[HSE06@PBE] half-Heusler LiZnN, (110)-oriented surface, 5.2 Å film: calculated Eg = 1.64 eV; vs experiment: bulk LiZnN (F-43m): band gap 1.91 eV (at an unstated temperature)
[PBEsol] tetragonal Tl2FeGeTe4 in I-42m, (100)-oriented surface, 4.1 Å film: surface energy γ = 0.23 J/m^2
[r2SCAN] zinc-blende Si0.5Ge0.5, (110)-oriented surface, 9.8 Å film, hydrogen-capped: calculated Eg = 1.31 eV; vs experiment: Si0.5Ge0.5 (alloy, amorphous): optical gap 1.45 eV (film, hydrogenated a-Si,Ge:H, about 50 at.% Ge, glow discharge, Tauc plot)
[r2SCAN] RuPt2NiAl4 in Pmmm: K0 = 203 GPa